formula & symmetry & case & theory & remark & result & lab value \\
\hline
CoNi$_{2}$Si$_{6}$ & P$\bar{3}$m1 & - & GGA-PBE & - & lattice parameter a 3.828 Å; unit-cell edge length c 9.353 Å; ρ 4.825 g/cm³; mean nearest-neighbor separation 2.320 Å; minimum atomic pair distance r$_{min}$ 2.292 Å & - \\
W2Mo5 & - & (001) film, about 10 Å thick ({411} on the underlying cubic axes), with Ta for the outermost Mo & optB88-vdW & - & work function φ 3.86 eV & - \\
Zn$_{2}$SnGeO$_{6}$ & R3 & - & GGA-PBE & - & lattice parameter a 5.223 Å; unit-cell edge length c 13.77 Å & - \\
ordered Sn$_{0.25}$Ge$_{0.375}$Si$_{0.375}$ & Cm & - & GGA-PBE & - & bulk modulus K 57 GPa & - \\
Ga$_{4}$Al$_{2}$Sb$_{3}$As$_{3}$ (010) & Cm & 6.3 Å thin film & GGA-PBEsol & - & mean nearest-neighbor separation 2.508 Å; z$_{max}$ − z$_{min}$ of the slab's atomic positions 4.897 Å; minimum atomic pair distance r$_{min}$ 2.436 Å & - \\
ordered InTe$_{0.5}$S$_{0.5}$ & P3m1 & - & PBE+D3(BJ) & - & volume 30.6 Å³/atom & - \\
rhombohedral MoS$_{2}$ & - & ultrathin sheet, 2-layer & r2SCAN+rVV10 & doubtful & ionization energy 5.54 eV & MoS2 (2H monolayer, P63/mmc): ionisation energy = 6.02 eV (monolayer, UPS) \\
Ta$_{3}$WO$_{8}$ & C2/m & - & GGA-PBEsol & - & volume 11.5 Å³/atom & - \\
Ga2Al2Sb3As & Pm & - & r2SCAN meta-GGA & doubtful: it includes the strain energy of another functional's geometry & ΔE$_{mix}$ vs. R3m GaAlSb$_{2}$ and R3m GaAlAs$_{2}$ 17.72 meV per atom & - \\
Zn$_{2}$PI (11$\bar{2}$0) & P3m1 & 4.0 Å thin film & revPBE+D3 & - & EA 2.60 eV & - \\
ZrGeO$_{4}$ & Cmmm & neutral germanium vacancy, 24 atoms per supercell & GGA-PBEsol & - & net spin magnetization integrated over the cell 4 μ_B; maximum local spin moment 0.876 μ_B & - \\
Zr$_{3}$TaSe$_{8}$ & P2/m & ultrathin sheet, 2-layer & r2SCAN+rVV10 & - & N(E) within ~0.2 eV of E$_{F}$ 0.285 states/eV per atom & - \\
BaPbSn$_{2}$F$_{8}$ & - & neutral fluorine vacancy (site 4 of 4) in a sheet, 24-atom supercell, elemental reference states & MS2 & doubtful: it includes the strain energy of another functional's geometry & ΔE$_{f}$ 4.82 eV & - \\
cubic Na$_{2}$S (110) & - & 13.9 Å thin film & GGA-PBE & - & surface energy σ 0.39 J m⁻² & - \\
chalcopyrite ZnSnP2 & I-42d & (110) surface, 8.0 Å film & GGA-PBE & - & ionization energy 5.09 eV & ZnSnP2 (I-42d): ionisation energy = 5.2 eV \\
TaWMo & Cmmm & - & r2SCAN meta-GGA & - & ρ 15.50 g/cm³; mean nearest-neighbor separation 2.749 Å; lattice parameter a 4.551 Å; b lattice parameter 13.54 Å; unit-cell edge length c 3.204 Å; average nearest-neighbor distance around W (CN = 8) 2.777 Å & - \\
Na4SiGeO6 & Cm & - & GGA-PBE & - & volume 13.9 Å³/atom & - \\
HfZr2CN2 & I4mm & Ti substituting for Hf, 1 in 5 & PET-OMat-S (machine-learned potential) & - & substitution energy 0.50 eV & - \\
YSc$_{2}$InN$_{4}$ & I4/mmm & gallium substituting for scandium, 1 of 8 replaced & PET-MAD-S 1.6 (machine-learned potential) & - & substitution energy 4.48 eV & - \\
ordered Sn$_{0.1}$Ge$_{0.9}$ & R3m & indium substituting for tin, 1 of 4 replaced & GGA-PBEsol & - & substitution energy 0.21 eV & - \\
ordered GaSe$_{0.5}$S$_{0.5}$ & - & ultrathin sheet & PW91 & doubtful & EA 3.39 eV & - \\
ZrTiN2 & P4/mmm & (110) surface, 6.7 Å film & rVV10 & - & work function φ 2.69 eV & - \\
GaAl$_{2}$AsSb$_{2}$ & Cm & - & GGA-PBEsol & - & computed largest gap near E$_{F}$ 0.489 eV; computed energy gap between occupied and unoccupied states 0.489 eV & - \\
Ir$_{2}$B$_{3}$ (100) & C2/m & 20.9 Å thin film & optB88-vdW & doubtful: it includes the strain energy of another functional's geometry & surface energy σ 1.66 J m⁻² & - \\